First-principles data

compound & symmetry & case & functional & remark & result & experiment \\
\hline
Zr2AgAuZn2 & #187 & at 5 GPa & WC & - & D(E) averaged from about 0.2 eV below to about 0.2 eV above E_F 0.530 states/eV per atom & - \\
Pt2CuAl & #139 & - & r²SCAN & - & average volume per atom 13.8 Å3/atom & - \\
NbVRh4Sn2 & #65 & - & DFT-LDA & not the ground state; doubtful: it includes the strain energy of another functional's geometry & E_f -0.39 eV atom⁻¹ & - \\
Ta2Ge & I4/mmm & on the lattice of Ta2Sn & PET-MAD-S 1.6 (machine-learned potential) & without LO-TO splitting & ω_max(Γ) 152 cm^-1 & - \\
Y3PS2 & Immm & - & SevenNet-l3i5 (machine-learned potential) & - & E_f -1.95 eV atom⁻¹ & - \\
Y2PdCdAl4 & #38 & - & GGA-PBEsol & - & ρ(300 K) 36.8 μΩ cm & - \\
Ag4Zn2Si2Se3S5 & P1 & - & GGA-PBEsol & - & density ρ 4.928 g/cc; mean distance to the closest neighbouring atom 2.278 Å; unit cell dimension a 6.446 Å; unit-cell parameter b 6.693 Å; c lattice constant 7.932 Å; average distance from S to its 4 nearest neighbors 2.367 Å & - \\
Zr2ZnAl & Pmmm & - & SevenNet-0 (machine-learned potential) & - & lowest optical phonon frequency at Γ (imaginary shown as negative) 82.65 cm^-1 & - \\
InGa5Se5S & #8 & at 4 GPa & HSE06+D3(BJ) & - & theoretical bandgap energy 1.39 eV & - \\
Zn2ScNO2 & Cmc21 & - & r²SCAN & doubtful & directional harmonic mean hole mass ⟨1/m_h*⟩⁻¹ 1.815 m_0 & - \\
BeAg2TiO4 & #121 & - & r2SCAN+D3(BJ) & - & E_f -1.94 eV atom⁻¹ & - \\
AgErS2 & #166 & - & HSEsol & - & average volume per atom 20.4 Å3/atom & - \\
Ti3SnO8 & #21 & - & AM05 & - & average volume per atom 12.2 Å3/atom & - \\
BeMgCd2Te2Se2 & #35 & - & r2SCAN-L & doubtful & directional harmonic mean hole mass ⟨1/m_h*⟩⁻¹ 0.372 m_0 & - \\
Mg2Sc2Au2AgZn & #115 & - & mBEEF & - & D(E) averaged from about 0.2 eV below to about 0.2 eV above E_F 0.521 states/eV per atom & - \\
Cu2Sb-type MnAlGe & P4/nmm & +2% uniaxial strain along [001] & r2SCAN-L & - & D(E) averaged from about 0.2 eV below to about 0.2 eV above E_F 0.337 states/eV per atom; spin polarisation of the electronic states near the Fermi level 32.18 %; largest atomic spin magnetic moment 2.327 μB & unstrained MnAlGe (Cu2Sb type, P4/nmm): ordered moment = 1.7 μB (for Mn, M(I) site) \\
europium disilicide & #139 & - & r²SCAN & without LO-TO splitting & ω_max(Γ) 484 cm^-1 & - \\
beryllium nitride & #194 & +1.2% biaxial strain in the (0001) plane & RS-DDH & - & theoretical direct band gap 6.643 eV & Be3N2 (Ia-3): band gap = 3.8 eV (film, ellipsometry) \\
VNb & Cmmm & - & MS-B86bl & - & average volume per atom 15.7 Å3/atom & - \\
AlB2-type manganese diboride & - & +1.5% uniaxial strain along [1-100] & MACE-MPA-0 (machine-learned potential) & - & maximum zone-centre vibrational frequency of the computational cell 858.9 cm^-1; energy difference ΔE with respect to the unstrained lattice 2.229 meV per atom; uniaxial tensile stress (negative in compression) 6.600 GPa & - \\
CuSnAsSb & R3m & - & SevenNet-l3i5 (machine-learned potential) & - & lowest optical phonon frequency at Γ (imaginary shown as negative) 31.16 cm^-1 & - \\
BaSrCaTeO6 & Cm & - & r²SCAN & doubtful & directional harmonic mean hole mass ⟨1/m_h*⟩⁻¹ 2.553 m_0 & - \\
Sr3BiBr3 & #221 & - & PET-MAD-S 1.6 (machine-learned potential) & - & lowest optical phonon frequency at Γ (imaginary shown as negative) 39.68 cm^-1 & - \\
LaCoAl6 & #123 & - & GGA-PBEsol & - & C33 162.4 GPa; C44 55.77 GPa; Poisson's ratio (Voigt–Reuss–Hill average) 0.250; longitudinal acoustic velocity (polycrystalline average) 6.345 km/s; polycrystalline transverse sound velocity 3.665 km/s; Debye temperature from elastic constants 460.2 K & - \\
Ta2W3Ti2 & #166 & - & PET-MAD-S 1.6 (machine-learned potential) & - & lowest optical phonon frequency at Γ (imaginary shown as negative) 92.53 cm^-1 & - \\
Nb6IrPt & #200 & - & HSE & doubtful: it includes the strain energy of another functional's geometry & E_f -0.55 eV atom⁻¹ & - \\
In4NPAs2 & P3m1 & +1.5% biaxial strain in the (10-10) plane & r2SCAN+SOC & - & average volume per atom 24.7 Å3/atom & - \\
fluorite-type strontium chloride & #225 & -2.4% uniaxial strain along [110], other dimensions held & r2SCAN+D3(BJ) & - & lowest optical phonon frequency at Γ (imaginary shown as negative) 149.0 cm^-1 & - \\
Cu2B2S3Se & #5 & +2% biaxial strain in the (001) plane, other dimensions held & GGA-PBEsol & - & energy difference ΔE with respect to the unstrained lattice 9.676 meV per atom; average in-plane stress (σ_xx + σ_yy)/2 (tensile > 0) 5.153 GPa & - \\
TaRh7 & Fm-3m & - & HSE & - & bulk modulus B 291 GPa & - \\
Ir2PdGe3 & #123 & - & HSE12+SOC & - & theoretical bandgap energy 0.00 eV & - \\
hexagonal palladium monotelluride & - & +0.5% biaxial strain in the (0001) plane & PET-OMat-S (machine-learned potential) & - & average volume per atom 22.2 Å3/atom & unstrained PdTe (P63/mmc): volume = 21.17 Å³/atom (diffraction) \\